Calculated properties

formula & space group & case & method & calculated minimum vertical band gap [eV] & measured \\
\hline
Rb2KTcO4 & I-4 & - & HSE06 & 2.610 & - \\
Ca2Zn2AsS2Cl & Imm2 & - & PBEsol & 0.575 & - \\
Sr$_3$PbSe$_4$ (strontium lead selenide) & No. 123 & - & vdW-DF2 & 1.473 & - \\
Ga$_3$P$_2$As & No. 156 & -3% isotropic strain within the (0001) plane & PBEsol & 1.248 & - \\
ZrSiC2 & P3m1 & +2.4% biaxial strain in the (0001) plane & QSGW & 1.566 & - \\
NbOCl$_2$Br & No. 12 & at p = 8 GPa & OFR2 & 2.008 & - \\
Al$_2$STe$_2$ & No. 44 & - & WC & 2.188 & - \\
InS (indium sulfide) & No. 58 & under biaxial strain of +1% in the (100) plane, other dimensions fixed & N12 & 1.839 & unstrained InS (orthorhombic, Pnnm): smallest direct gap = 2.58 eV (single crystal, 10 K, optical absorption) \\
RaAgSF & P4/nmm & - & SCAN & 1.646 & - \\
Rb$_2$PdSe$_2$ (rubidium palladium selenide) & No. 71 & at the lattice parameters of Cs$_2$PdSe$_2$ & HSE06 & 2.312 & - \\
greenockite (CdS) & - & +4.5% isotropic strain within the (0001) plane & M06 & 2.421 & unstrained CdS (hexagonal, P63mc): band gap = 2.42 eV \\
BiInO$_3$ (bismuth indium oxide) & No. 8 & - & MS2 & 3.324 & - \\